DFT results

Compound, Space group, Case, Functional, Remark, Result, measured
Hf3TiSe8, -, sheet, HSE06 hybrid DFT, -, electron affinity χ 5.0 eV, -
Ag3AuInY, "R3m, No. 160", -, PET-OMat-S (machine-learned potential), -, cell volume per atom 21 Å3/atom, -
CV2, "P-3m1, No. 164", +2.25% biaxial strain in the (0001) plane, DFT (PBE), -, DOS within ~0.4 eV of EF 0.681 states/eV per atom, -
Pb3SSeTe, P3m1, "Al substituting for Pb (next to 3 S and 3 Te), 1 in 12", r2SCAN meta-GGA, -, unit-cell edge length a 4.405 angstrom; length of lattice vector c 10.67 angstrom; average distance from the impurity site to the 6 nearest atoms 2.866 angstrom; ΔV_atom/V_atom -1.016 %, -
CHf2N2Zr, "I4mm, No. 107", -, DFT (PBEsol), -, lowest zone-center optical phonon frequency (negative if imaginary) 136.2 cm^-1, -
PtS2Se2Zr, -, "Cl substituting for Se (ClSe) (next to 1 Pt and 2 Zr) in a sheet, 12.5% Cl doping", r2SCAN meta-GGA, doubtful, E_vac − EF 6.2 eV, -
SnGeO4, Cmmm, "neutral Sn vacancy, 24-atom cell", DFT-LDA, doubtful, total spin magnetic moment of the cell 2.093 μ_B, -
anti-CdI2-type dititanium monoxide(10-10) slab, -, 7.7 Å thin film, DFT (PBE), -, surface energy 2.6 J/m2, -
WMoSeTe3, P21/m, -, rev-vdW-DF2, -, cell volume per atom 24 Å3/atom, -
AuPd3In, Cm, -, LAK, -, DOS within ~0.4 eV of EF 0.502 states/eV per atom, -
InGaZnO4 (indium gallium zinc oxide), "R3m, No. 160", "neutral F interstitial (F_i), 28-atom cell, chemical potentials of the pure elements", DFT (PBEsol), -, formation energy E_f 0.4 eV, -
Ni3PdSn4Zr4, "P-43m, No. 215", -, DFT (PBE), -, mass per unit volume 7.765 g/cc; average nearest-neighbor distance 2.679 angstrom; unit-cell edge length a 6.214 angstrom; average nearest-neighbor distance around Ni (CN = 8) 2.676 angstrom; average nearest-neighbor distance around Pd (CN = 8) 2.736 angstrom, -
BiS3Sb3Te3, "Cm, No. 8", "nanosheet, 2 monolayers", DFT-LDA, doubtful, ionisation energy 4.6 eV, -
PdPtS2Se2(010) slab, "P2_1/c, No. 14", 8.3 Å thin film, DFT-LDA, -, surface energy 0.6 J/m2, -
ZnCr2S4 (zinc thiochromite), "I4_1/amd, No. 141", "Ga substituting for Zn (GaZn), on 1 of 4 sublattice sites", DFT (PBE), "doubtful: the moment doesn't fit the electron count, so bands are partly filled on this k-mesh", total spin magnetic moment of the cell 23.11 μ_B; largest atomic spin magnetic moment 2.837 μ_B, -
GeN8Si2Sn2Zr, "Pm, No. 6", -, PET-OMat-S (machine-learned potential), -, Hill shear modulus 47.88 GPa; polycrystalline Young's modulus (Hill) 127.8 GPa; maximum zone-centre vibrational frequency of the computational cell 929.4 cm^-1, -
Sc2Si3Y2(11-20) slab, "P-6m2, No. 187", 9.4 Å thin film, DFT (PBE), -, DOS within ~0.2 eV of EF 0.748 states/eV per atom, -
Mg2O3Zn(010) slab, "Immm, No. 71", 8.6 Å thin film, r2SCAN meta-GGA, -, ionisation energy 5.1 eV, -
Cd3In(10-10) slab, "R-3m, No. 166", 4.8 Å thin film, DFT (PBE), -, average nearest-neighbor distance 3.067 angstrom; height difference between the highest and lowest nuclei in the film 3.381 angstrom; minimum atomic pair distance r_min 3.034 angstrom, -
orthorhombic barium metatitanate, -, -, DFT (PBE), -, unit-cell edge length a 3.977 angstrom; cell length b 5.799 angstrom; length of lattice vector c 5.851 angstrom, "a = 3.983, b = 5.675, c = 5.692 Å (neutron diffraction, on the paper's own axes)"
AlC2V(11-20) slab, "P6_3mc, No. 186", 6.6 Å thin film, DFT (PBEsol), -, ionisation energy 4.6 eV, -
As2Bi2Sb2Se2Te7, -, nanosheet, DFT (PBEsol), doubtful, ionisation energy 5.1 eV, -
InAs (indium monoarsenide), -, "(001)-oriented slab, roughly 14 Å in thickness, outermost As sites occupied by Bi", DFT (PBE), -, average nearest-neighbor distance 2.856 angstrom; z_max − z_min of the atomic positions 14.15 angstrom; substituent–host nearest-neighbor distance in the film 3.151 angstrom, -
CaLa2S4, I-42d, "Y substituting for Ca, 1 in 4", r2SCAN meta-GGA, -, unit-cell edge length a 8.648 angstrom; length of lattice vector c 8.740 angstrom; average distance from the impurity site to the 8 nearest atoms 2.945 angstrom; ΔV_atom/V_atom -0.883 %, -
CdPbSeTe(11-20) slab, "R3m, No. 160", 4.4 Å thin film, PET-OMat-S (machine-learned potential), -, surface energy 0.1 J/m2, -
CN2Ti3, "Immm, No. 71", -, PET-OMAD-S (machine-learned potential), -, Hill shear modulus 184.8 GPa; polycrystalline Young's modulus (Hill) 452.6 GPa; maximum zone-centre vibrational frequency of the computational cell 688.5 cm^-1; ΔE_mix vs. Fm-3m TiN and Fm-3m TiC -46.77 meV per atom; VRH Poisson's ratio 0.224; longitudinal wave speed cL in a polycrystal 9.841 km s⁻¹, -
AlGa2N3, "P3m1, No. 156", "Hg substituting for Ga (HgGa) (site 2 of 2), on 1 of 8 sublattice sites", DFT (PBE), -, substitution energy 5.0 eV, -
Al2As4GaP2Sb3, "Cm, No. 8", -, MACE-MPA-0 (machine-learned potential), -, bulk modulus B0 53 GPa, -
Hg2STe, R3m, "(11-20) surface, 8.8 Å film", DFT (PBE), -, ionisation energy 5.1 eV, -
Ni2B (dinickel boride), "I4/mcm, No. 140", "neutral N interstitial (N_i), Ni-rich limit, 24-atom supercell", DFT (PBE), -, formation energy E_f 2.1 eV, -
S2SbSe2Ta, "P-6m2, No. 187", "neutral antisite Sb on the Se sublattice (SbSe), calculated in a cell of 24 atoms", rev-vdW-DF2, -, DOS within ~0.4 eV of EF 0.316 states/eV per atom, -
HfSSe, Cm, "sheet, 1 layer", PBE+D3(BJ), -, direction-averaged hole mass mh (harmonic mean) 0.207 mₑ, -